DFT results

Boltzmann equation in PBEsol run on Ta2O5 (space group Pmmn, No. 59), temperature: 300, grain: 20 finished: average lattice thermal conductivity at 300 K from the Boltzmann transport equation (PBEsol) = 9.66 W/m·K, lowest directional κL at 300 K from the PBEsol phonon Boltzmann transport equation = 4.25 W/m·K, κL,max/κL,min at 300 K from the PBEsol phonon BTE = 3.84, average fractional linewidth Γ/ω at T = 300 K from the phonon BTE with PBEsol force constants = 3.22 %, coherence fraction κC/κL at 300 K (PBEsol, BTE) = 5.90 %, orientation-averaged lattice thermal conductivity κ_lat including grain-boundary scattering (d = 20 nm, T = 300 K, PBEsol-BTE) = 6.02 W/m·K [experiment: Ta2O5 (phase not stated): thermal conductivity 0.2 W/(m K) (thin film coating, photothermal displacement)]
r²SCAN run on Ba4Pt3O9 (space group P1), (02-1) surface finished: surface energy γ = 0.69 J/m^2
r²SCAN run on Ga4CdSrO8 (space group Imm2, No. 44), (130) face (remark: perhaps lowered by a distortion) finished: surface energy γ = 1.37 J/m^2
r²SCAN+rVV10 run on Hg2Mg3Se5 (space group I-4m2, No. 119), (001) face finished: surface energy γ = 0.27 J/m^2
HSE run on ZnCu2GeSe2S2 (space group C2, No. 5) finished: calculated VBM–CBM gap = 1.22 eV [experiment: ZnCu2GeSe2S2 (alloy, I-4): band gap 1.69 eV (film, external quantum efficiency edge)]
PBEsol against the same mixture relaxed again run on InCdAsS (space group R3m, No. 160), compare: mixture finished: ΔE vs. competing-phase mixture (PBEsol) = 21 meV atom⁻¹
r²SCAN run on Mg2AuTaO6 (space group P21/m) finished: magnetic moment = 0.00 μ_B/atom
HSE run on AlGaSb2 (space group P-4m2, No. 115) finished: phonon thermal conductivity along a at 300 K from the BTE with HSE06 force constants = 47.57 W/m·K, BTE-calculated LTC along the b axis at 300 K using HSE06 = 47.57 W/m·K, lattice thermal cond. κ_latt ∥ c (T = 300 K, HSE06, Boltzmann eq.) = 42.99 W/m·K, Λ50 at 300 K (phonon BTE, HSE06) = 1290.6 nm, average isotopically pure lattice thermal conductivity at 300 K (BTE, HSE06) = 47.05 W/m·K, relative contribution of four-phonon processes to the scattering of heat-carrying modes at 300 K, from the Boltzmann transport equation with HSE06 = 18.2 %
r²SCAN run on Ti4MgN2 (space group Cmcm, No. 63), (021) face finished: surface energy γ = 1.67 J/m^2
r²SCAN run on Sc3O4Br (space group Cmcm, No. 63) finished: mean atomic volume = 14.1 Å3/atom
r²SCAN run on SnGa4Sb2Te (space group I-42m, No. 121) finished: electronic part of the relative permittivity at the r²SCAN level = 15.72
r²SCAN+rVV10 for the defects, against the other code's G0W0 band edges run on Hg2GeSe4 (space group I-4, No. 82) finished: p-type pinning level above the G0W0 valence band edge = 0.77 eV, depth of the n-type pinning level below the G₀W₀ quasiparticle CBM = -0.70 eV
Boltzmann equation in r²SCAN run on Ir2PdF9 (space group P321, No. 150) finished: off-diagonal fraction κOD/κL at 300 K (BTE, r2SCAN) = 8.65 %, mean relative spectral width of the phonon modes at 300 K from Boltzmann transport theory at the r²SCAN level = 4.34 %
HSE run on Zn2CdMgO4 (space group Pc, No. 7) finished: calculated minimum direct band gap = 2.60 eV, mass density = 5.35 g/cm³, energy above the convex hull of competing phases = 31 meV atom⁻¹
HSE run on MgY2Se4 spinel finished: calculated VBM–CBM gap = 2.18 eV
r²SCAN+U run on CrAuO4 (space group P-1, No. 2) finished: mean atomic volume = 11.5 Å3/atom